{"formula": "GaAlN2", "sg": "P3m1", "case": "(11-20) surface, 9.4 Å film", "xc": "HSE06@PBE", "calculated VBM–CBM gap [eV]": 3.6}
{"formula": "In3AlAs4", "sg": "Pmm2, No. 25", "xc": "AM05", "calculated VBM–CBM gap [eV]": 0.2}
{"formula": "Ga4Sc3AlO12", "sg": "P1, No. 1", "xc": "WC", "calculated VBM–CBM gap [eV]": 3.0}
{"formula": "Ge2SSe", "sg": "P2_1/m, No. 11", "case": "sheet, 3 layers", "xc": "HSE06@PBE", "calculated VBM–CBM gap [eV]": 1.6, "observed": "bulk Ge2SSe (alloy, Pnma): band gap = 1.28 eV (optical absorption)"}
{"formula": "Ga5PAs2Sb2", "sg": "R3m", "case": "(11-20) surface, 6.2 Å film", "xc": "HSE03", "calculated VBM–CBM gap [eV]": 0.6}
{"formula": "B20 ruthenium monosilicide", "xc": "HSE06", "remark": "doubtful: the step to a band edge, which was taken from another method's bands, may not hold here", "calculated VBM–CBM gap [eV]": 0.6, "observed": "band gap = 0.31 eV (activated resistivity)"}
{"formula": "lithium tantalate", "sg": "C2/m, No. 12", "xc": "HSE06", "calculated VBM–CBM gap [eV]": 5.8, "observed": "LiTaO3 (R3c): band gap = 4.8 eV (powder, UV-vis diffuse reflectance)"}
{"formula": "GaAl3PSbAs2", "sg": "Pm, No. 6", "xc": "r2SCAN+rVV10", "calculated VBM–CBM gap [eV]": 0.8}